* LuAgSn2 (P4/mmm, tetragonal): r2SCAN meta-GGA volume 22.6 Å³ per atom
* CoF4 (I-43m, cubic): r2SCAN+U volume 15.7 Å³ per atom
* HfCoGe (Pnma, orthorhombic), spin-restricted: r2SCAN meta-GGA volume 14.9 Å³ per atom
* Gd4Pd9Sn3 (Pm-3m): r2SCAN meta-GGA volume 19.2 Å³ per atom
* TlBiCu2O4 (Imm2, orthorhombic): r2SCAN meta-GGA volume 14.1 Å³ per atom
* Na8Li15F23 (P-1): r2SCAN+rVV10 volume 10.0 Å³ per atom
* HgFeF6 (P-1, triclinic): r2SCAN+U+rVV10 volume 13.3 Å³ per atom
* Mg5Ni3Mn4O7 (P4/mmm, tetragonal): r2SCAN meta-GGA volume 10.3 Å³ per atom
* BaCu2As2 (I4/mmm, tetragonal): DFT-LDA volume 19.1 Å³ per atom
* GdMo6Se8 (R-3): r2SCAN meta-GGA volume 20.7 Å³ per atom
* Pa2Au (R-3m, rhombohedral): DFT (PBE) volume 23.6 Å³ per atom
* ScNi2B2 (I4/mmm, tetragonal): r2SCAN+rVV10 volume 10.0 Å³ per atom
* AgCuSe (C2/m, monoclinic): r2SCAN+rVV10 volume 18.4 Å³ per atom [experimental value: AgCuSe (Pmmn): volume = 17.57 Å³/atom (diffraction)]
* Cs3NiO4 (I-42m, tetragonal): r2SCAN+U volume 24.0 Å³ per atom
* Gd5TiCo2 (I4/mcm, tetragonal): DFT (PBE) volume 24.9 Å³ per atom
* Mg3SbBr3 (Pm-3m, cubic): r2SCAN+rVV10 volume 25.7 Å³ per atom
* NbCo3 (P63/mmc): r2SCAN meta-GGA volume 12.1 Å³ per atom
* CaGa2As2 (R-3m, rhombohedral): DFT (PBE) volume 23.7 Å³ per atom
* TiMoAl (P63/mmc, hexagonal): r2SCAN meta-GGA volume 15.6 Å³ per atom
* EuVO3 (Pm-3m, cubic): DFT (PBE) volume 11.4 Å³ per atom
* C14 Laves phase ZrRu2: r2SCAN meta-GGA volume 16.4 Å³ per atom [experimental value: volume = 16.23 Å³/atom (diffraction)]
* cryolite-type Na3CrF6: r2SCAN+U volume 12.1 Å³ per atom [experimental value: volume = 12.39 Å³/atom (diffraction)]
* LaNi2Si2 (I4/mmm): r2SCAN meta-GGA volume 16.3 Å³ per atom
* LuHg2F7 (Imm2, orthorhombic): r2SCAN meta-GGA volume 12.6 Å³ per atom
* TlInZr2Te4 (P-3m1, trigonal): r2SCAN meta-GGA volume 30.7 Å³ per atom
* Cs2ThF6 (Fm-3m): r2SCAN meta-GGA volume 24.2 Å³ per atom
* GaTcI4Cl3 (P21/m): r2SCAN+rVV10 volume 31.9 Å³ per atom
* ScTi3N5 (Cm, monoclinic): r2SCAN+rVV10 volume 11.2 Å³ per atom
* Ag2CuVTe4 (P-42m, tetragonal): r2SCAN meta-GGA volume 30.2 Å³ per atom
* LiPmF4 (I41/a, tetragonal): r2SCAN meta-GGA volume 12.8 Å³ per atom
* SrCoF6 (R-3, rhombohedral): r2SCAN+U volume 13.7 Å³ per atom
* HoNiSb2 (P4/nmm, tetragonal): r2SCAN meta-GGA volume 21.9 Å³ per atom